Simulation summary

With PET-OMat-S (machine-learned potential), we obtain for Pt4Pd2GeSi2 in Immm an isotropic shear modulus μ (Hill approximation) of 50.09 GPa, an aggregate Young's modulus Y (VRH) of 137.0 GPa, a Poisson's ratio (Hill) of 0.367, an aggregate compressional wave velocity VP of 4.316 km/s, a transverse elastic wave velocity in the polycrystal of 1.977 km/s and a θD^el of 262.4 K.

Calculations on InB5P6 in #8 with PET-OMat-S (machine-learned potential) yield an isotropic shear modulus μ (Hill approximation) of 85.44 GPa, an aggregate Young's modulus Y (VRH) of 207.7 GPa, a Poisson's ratio (Hill) of 0.216, an estimated Vickers hardness (empirical correlation) of 12.90 GPa, an aggregate compressional wave velocity VP of 8.137 km/s and a transverse elastic wave velocity in the polycrystal of 4.900 km/s.

With DFT-PBEsol, we obtain for Cd2SSe in P3m1 an isotropic shear modulus μ (Hill approximation) of 15.93 GPa, an aggregate Young's modulus Y (VRH) of 43.68 GPa, an elastic stiffness constant C11 of 78.96 GPa, an elastic stiffness constant C12 of 48.10 GPa and an elastic stiffness constant C13 of 41.22 GPa.

With SevenNet-l3i5 (machine-learned potential), we obtain for Cu2AlGaO4 in P-3m1 an isotropic shear modulus μ (Hill approximation) of 64.07 GPa, an aggregate Young's modulus Y (VRH) of 170.1 GPa, an elastic stiffness constant C11 of 239.1 GPa, an elastic stiffness constant C12 of 80.40 GPa, an elastic stiffness constant C13 of 106.0 GPa and an elastic stiffness constant C33 of 508.7 GPa.

With DFT-PBEsol, we obtain for NaCl-type CsI an isotropic shear modulus μ (Hill approximation) of 4.45 GPa, an aggregate Young's modulus Y (VRH) of 11.63 GPa, an elastic stiffness constant C11 of 25.01 GPa, an elastic stiffness constant C12 of 2.63 GPa and an elastic stiffness constant C44 of 2.13 GPa. In experiments on CsI (CsCl type, Pm-3m), the shear modulus is 7.3 GPa. In experiments on CsI (Pm-3m), the Young's modulus is 18 GPa.

Calculations on rock-salt CrN with PET-OMat-S (machine-learned potential) (remark: not the ground state) yield an isotropic shear modulus μ (Hill approximation) of 136.0 GPa, an aggregate Young's modulus Y (VRH) of 332.6 GPa, an elastic stiffness constant C11 of 452.0 GPa, an elastic stiffness constant C12 of 73.58 GPa, an elastic stiffness constant C44 of 108.8 GPa and a Poisson's ratio (Hill) of 0.223. As measured, CrN (Fm-3m) has a Young's modulus of 400 GPa (B1-NaCl). As measured, CrN (Fm-3m) has a C11 of 540 GPa (film, X-ray diffraction strain analysis of a polycrystalline coating) and a Poisson's ratio of 0.22 (film).

With DFT-r2SCAN, we obtain for In2GaP2As in #44 an isotropic shear modulus μ (Hill approximation) of 38.23 GPa, an aggregate Young's modulus Y (VRH) of 97.24 GPa, a Poisson's ratio (Hill) of 0.272, an estimated Vickers hardness (empirical correlation) of 5.773 GPa and an aggregate compressional wave velocity VP of 4.993 km/s.

Calculations on B3 TiC with DFT-PBEsol yield an isotropic shear modulus μ (Hill approximation) of 33.99 GPa, an aggregate Young's modulus Y (VRH) of 95.73 GPa, an elastic stiffness constant C11 of 195.2 GPa, an elastic stiffness constant C12 of 163.4 GPa and an elastic stiffness constant C44 of 56.25 GPa. Measurements on TiC (Fm-3m) find a shear modulus of 186 GPa (single crystal, 298 K) and a Young's modulus of 460 GPa (sound velocity).

With GFN1-xTB (tight binding), we obtain for rutile TiO2 in #136 an isotropic shear modulus μ (Hill approximation) of 87.76 GPa, an aggregate Young's modulus Y (VRH) of 219.2 GPa and an energy difference ΔE with respect to the C2/m phase of 6.67 meV atom⁻¹. Experiment gives TiO2 (P42/mnm) a shear modulus of 113.1 GPa (rutile) and a Young's modulus of 283 GPa (rutile, ceramic).

With PET-OMat-S+D3(BJ) (machine-learned potential), we obtain for InGa2As3 in #156 an isotropic shear modulus μ (Hill approximation) of 30.79 GPa, an aggregate Young's modulus Y (VRH) of 78.93 GPa, an elastic stiffness constant C11 of 105.0 GPa, an elastic stiffness constant C12 of 38.49 GPa, an elastic stiffness constant C13 of 33.30 GPa and an elastic stiffness constant C33 of 122.8 GPa.

With PET-OMAD-S (machine-learned potential), we obtain for Ge5HfN8 in Pm an isotropic shear modulus μ (Hill approximation) of 52.19 GPa and an aggregate Young's modulus Y (VRH) of 140.2 GPa.

With MACE-MPA-0 (machine-learned potential), we obtain for HgZn5S3Se3 in #156 an isotropic shear modulus μ (Hill approximation) of 25.73 GPa, an aggregate Young's modulus Y (VRH) of 67.28 GPa, an elastic stiffness constant C11 of 97.85 GPa, an elastic stiffness constant C12 of 39.53 GPa, an elastic stiffness constant C13 of 34.47 GPa and an elastic stiffness constant C33 of 112.0 GPa.